formula & symmetry & case & experiment & functional & result \\
\hline
ordered MoTe$_{1.5}$S$_{0.5}$ & - & 2D slab, +2.4% biaxial strain in its plane & - & optB88-vdW & calculated smallest direct gap 0.866 eV \\
zinc-blende BeO & - & +0.8% biaxial strain in the (111) plane & unstrained BeO (wurtzite, P63mc): band gap = 10.6 eV & DFT-PBE & calculated smallest direct gap 7.185 eV \\
SnSi$_5$C$_6$ & No. 156 & at 6 GPa & - & GW (G0W0@PBEsol) & calculated smallest direct gap 3.157 eV \\
WMo3Te8 & Pmm2 & +1% biaxial strain in the (010) plane & - & PBE0@PBE & calculated smallest direct gap 2.000 eV \\
ordered GaTe$_{0.25}$Se$_{0.5}$S$_{0.25}$ & No. 156 & - & - & GW (G0W0@PBE) & calculated smallest direct gap 1.318 eV \\
ordered Sn$_{0.125}$Si$_{0.875}$C & No. 160 & - & - & GFN1-xTB (tight binding) & calculated smallest direct gap 2.404 eV \\
GeSi$_5$ & No. 156 & - & - & DFT-PBEsol & calculated smallest direct gap 1.376 eV \\
ordered KTa$_{0.5}$Nb$_{0.5}$O$_3$ & No. 225 & - & - & DFT-PBEsol & calculated smallest direct gap 1.765 eV \\
CsGeI$_3$ & No. 160 & +1% biaxial strain in the (11-20) plane & unstrained CsGeI3 (R3m): band gap = 1.63 eV & GW (G0W0@PBE) & calculated smallest direct gap 1.238 eV \\
ordered BaZr$_{0.5}$Ti$_{0.5}$O$_3$ & No. 123 & +0.75% biaxial strain in the (001) plane & - & DFT-PBE & calculated smallest direct gap 2.300 eV \\
ordered Hf$_{0.25}$Zr$_{0.75}$O$_2$ & No. 115 & - & - & WC & calculated smallest direct gap 4.108 eV \\
ordered YGa$_{0.5}$Al$_{0.5}$O$_3$ & No. 187 & - & - & HSEsol & calculated smallest direct gap 4.937 eV \\
SrFe2TiO6 & R3 & - & - & hybrid DFT (HSE06) & calculated smallest direct gap 3.255 eV; largest spin moment on one atom 4.109 μB \\
TlReS$_4$ & No. 141 & at 2 GPa & - & HSE06@PBE & calculated smallest direct gap 1.583 eV \\
ordered SrHf$_{0.5}$Zr$_{0.5}$O$_3$ & No. 87 & - & - & hybrid DFT (HSE06) & calculated smallest direct gap 5.571 eV \\
InGa5Te5Se & - & sheet, +1.5% biaxial strain in its plane & - & DFT-PBE & calculated smallest direct gap 1.254 eV \\